Simulation summary

Task: estimate the r2SCAN+D3(BJ) result for InAl$_{4}$GaN$_{6}$ [Cm].
Answer: static dielectric constant κ 9.1

Task: estimate the DFT (r2SCAN) result for LuInO$_{3}$ [P2$_{1}$/m].
Answer: static dielectric constant κ 9.3

Q: What does r2SCAN+D3(BJ) give for zinc selenide (ZnSe)?
A: The static dielectric constant κ is 9.3.
Experimentally, it has a static permittivity of 9 (cubic, 293 K).

Q: What does DFT (r2SCAN) give for Li$_{2}$AgBiBr$_{6}$ [R3] (biaxially strained by +2% in the (0001) plane)?
A: The static dielectric constant κ is 16.3.

Task: estimate the DFT-PBEsol result for K2In2SiGe3O12 [P1].
Answer: static dielectric constant κ 8.3

Task: estimate the DFT (r2SCAN) result for MgLi$_{2}$SiTe$_{4}$ [I$\bar{4}$2m] (+2% strain along the [100] axis, no transverse cell relaxation).
Answer: static dielectric constant κ 7.8

Task: estimate the DFT (r2SCAN) result for SrZnGa$_{2}$O$_{5}$ [C2].
Answer: static dielectric constant κ 14.9

Task: estimate the r2SCAN+D3(BJ)-ATM result for K2CdSnS4 [I-4].
Answer: static dielectric constant κ 10.7

Task: estimate the DFT-PBEsol result for BaSeBr [Immm] (-4.5% uniaxial strain along [010], other dimensions held).
Answer: static dielectric constant κ 7.3

Q: What does N12 give for Sc$_{2}$InAlN$_{4}$ [P2/m]?
A: The static dielectric constant κ is 58.2.

Q: What does DFT-PBEsol give for GaPOSe$_{3}$ [P1]?
A: The static dielectric constant κ is 9.5.

Q: What does DFT-PBEsol give for wurtzite BeO [P63mc] (+2% uniaxial strain along [1-100])?
A: The static dielectric constant κ is 7.3.
Measurements on unstrained BeO (P63mc) find a static permittivity of 7.35 (293 K, dielectric measurement at 2 MHz).